At the r²SCAN+rVV10 level, chalcopyrite MgSnP2 shows a minimum swap energy ΔE_swap over pairs of unlike atoms of 0.94 eV.
At the HSE06 level, ordered Sr0.25Ca0.75SnO3 [Pm] shows a calculated minimum direct band gap of 4.19 eV and a calculated band gap including spin-orbit coupling of 4.07 eV.
At the r2SCAN level, the (010) GdFe2GeC surface [Cmcm] shows a surface energy per unit area of 1.86 J/m2.
According to r²SCAN+U, BaCaVO(PO4)2 [P2_1/c] has a compression modulus of 86 GPa.
According to r2SCAN, HeTi6Cr6As6 [Amm2] (treated as non-magnetic) has a ΔHf of -0.35 eV/atom.
According to r2SCAN, CaGeO3 [I41/a] has a cell volume per atom of 12.1 Å3/atom. As measured, CaGeO3 (Pnma) has a volume of 10.32 Å³/atom (diffraction).
According to HSE06, pyrochlore Y2Ge2O7 has a calculated band gap Eg of 5.19 eV.
At the r²SCANh level, CaZnO2 [Pnma] shows a net spin moment of 0.00 μB/atom.
At the r²SCAN+D4 level, Y2C electride [R-3m] shows a shear modulus of 33 GPa and an elastic modulus of 85 GPa.
According to r2SCAN, Ca8Nb7O21(PO5)(O2)3 [P1] (treated as non-magnetic) has a cell volume per atom of 14.0 Å3/atom.
At the HSE06 level, RhAsSe [P2_13] shows a calculated minimum direct band gap of 1.95 eV and a calculated band gap including spin-orbit coupling of 1.48 eV.
At the r2SCAN level, Fe at infinite dilution in YHf3N4 [P6_3/mmc] shows a solution energy of Fe of 1.29 eV, a Fe solution enthalpy at saturation of 1.29 eV and a misfit volume of Fe of -1.7 Å3.